Simulation summary

MS-B86bl gives Bi4Al3N7 in R3m, #160 a calculated band-gap energy of 0.00 eV.
DFT-r2SCAN predicts that KLi2As in R-3m, #166 (cell parameters taken from KLi2P) has a calculated band-gap energy of 0.84 eV.
DD-RSH-CAM gives AgBaIrH6 in F-43m, #216 (cell parameters taken from NaBaIrH6) a calculated band-gap energy of 5.53 eV.
HSE06+D3(BJ) predicts that LuBrI2 in P21/m, #11 (biaxially strained by -0.75% in the (010) plane) has a calculated band-gap energy of 3.28 eV.
r²SCAN-L predicts that chalcopyrite CuBS2 (biaxially strained by +1.5% in the (100) plane) has a calculated band-gap energy of 2.01 eV. As measured, unstrained CuBS2 (I-42d) has a band gap of 3.61 eV (powder, UV-Vis diffuse reflectance).
DFT-HSE06 gives Lu3YO in Pm-3m, #221 (under 0.5 GPa pressure) a calculated band-gap energy of 0.00 eV.
DFT-HSE06 gives AgAlS2 in R-3m a calculated band-gap energy of 2.55 eV. Measurements on AgAlS2 (chalcopyrite, I-42d) find a band gap of 3.13 eV.
DFT-r2SCAN predicts that AuGa in P21/m, #11 (cell parameters taken from AuSn) has a calculated band-gap energy of 0.00 eV. As measured, unstrained AuGa (B31) has a band gap of 0 eV (a metal, no gap).
DFT-HSE06 predicts that Ca2PtAu in P4/mmm, #123 has a calculated band-gap energy of 0.00 eV.
r²SCAN+rVV10 predicts that CdMg2Zn2STe4 in Cm, #8 has a calculated band-gap energy of 1.83 eV.
mBJ predicts that MgBe2Te3 in Cc, #9 has a calculated band-gap energy of 2.84 eV.
r²SCAN+rVV10 gives Ti4AsPS4 in P2/m a calculated band-gap energy of 0.00 eV.
r²SCAN0 gives ordered InP0.5Sb0.5 in Pmc21, #26 a calculated band-gap energy of 1.34 eV.
AM05 predicts that BiSe2 in Ibam, #72 has a calculated band-gap energy of 0.00 eV.
GW (G₀W₀@r²SCAN) predicts that CdSnSeO6 in P312 has a calculated band-gap energy of 3.23 eV.
DFT-PBEsol gives Nb3Al5As in C2 a calculated band-gap energy of 0.00 eV.
GW (G₀W₀@HSE06) predicts that HfSnS4 in P3m1, #156 (biaxially strained by -1.5% in the (0001) plane) has a calculated band-gap energy of 2.22 eV.
DFT-r2SCAN gives CdHgSeS in Cc, #9 a calculated band-gap energy of 0.38 eV.
DFT-r2SCAN gives CsRbKIrBr6 in F-43m, #216 a calculated band-gap energy of 1.98 eV.
DFT-PBEsol gives Y3Au2In in P4/mmm, #123 (biaxially strained by -1% in the (100) plane) a calculated band-gap energy of 0.00 eV.
HISS predicts that CrFeF6 in R-3 (remark: not the ground state) has a calculated band-gap energy of 5.28 eV.
DFT-HSE06 gives Y3Ru2Cd in P4/mmm, #123 a calculated band-gap energy of 0.00 eV.
DFT (LDA) gives 1T-ZrTe2 in P-3m1, #164 (+3% uniaxial deformation along [11-20], cell otherwise fixed) a calculated band-gap energy of 0.00 eV.
BLYP predicts that KClF in I4/mmm has a calculated band-gap energy of 2.54 eV.